Volume: calculated and measured

K2MoI4O14 (C2/c). Calculations give 16.28 Å³/atom with DFT (r2SCAN). Measurements give 16.26 Å³/atom (293 K, diffraction).

C4H4N2 (Pna21). Calculations give 9.52 Å³/atom with r2SCAN+rVV10. Measurements give 10.51 Å³/atom (250 K, diffraction), 10.38 Å³/atom (210 K, diffraction) and 10.43 Å³/atom (225 K, diffraction).

UAsSe (P4/nmm). Calculations give 21.73 Å³/atom with optB86b-vdW, 21.84 Å³/atom with MACE-MPA-0 (machine-learned potential), 20.9 Å³/atom with DFT (PBEsol), 22.27 Å³/atom with DFT (PBE), 23.46 Å³/atom with rVV10, 23.05 Å³/atom with hybrid DFT (HSE06), 23.15 Å³/atom with DFT (r2SCAN) and 22.79 Å³/atom with r2SCAN+rVV10. Measurements give 22.11 Å³/atom (diffraction).

C7H8N2O (P21). Calculations give 8.93 Å³/atom with r2SCAN+rVV10. In the lab it is 9.45 Å³/atom (100 K, diffraction).

C18H12N2S2 (C2). Calculations give 10.71 Å³/atom with r2SCAN+rVV10, 10.76 Å³/atom with MACE-MPA-0+D3(BJ) (machine-learned potential), 10.71 Å³/atom with rVV10 and 10.7 Å³/atom with r2SCAN+D3(BJ). Experiment gives 11.02 Å³/atom (100 K, diffraction).

Mg3[BPO4(OH)3]2·6H2O (P-1). Calculations give 8.03 Å³/atom with r2SCAN+rVV10. In the lab it is 8.28 Å³/atom (diffraction).

Nd2Mn3Cu9As7 (P-6). Calculations give 16.02 Å³/atom with DFT (r2SCAN). Experiment gives 16.05 Å³/atom (173 K, diffraction).

(C4H6O6)(C4H4N2) (P1). Calculations give 9.018 Å³/atom with PET-MAD-S 1.6+D3(BJ) (machine-learned potential), 9.13 Å³/atom with HSE06+D3, 8.949 Å³/atom with r2SCAN+D3(BJ), 8.82 Å³/atom with r2SCAN+rVV10 and 9.044 Å³/atom with rVV10. In the lab it is 9.63 Å³/atom (293 K, diffraction).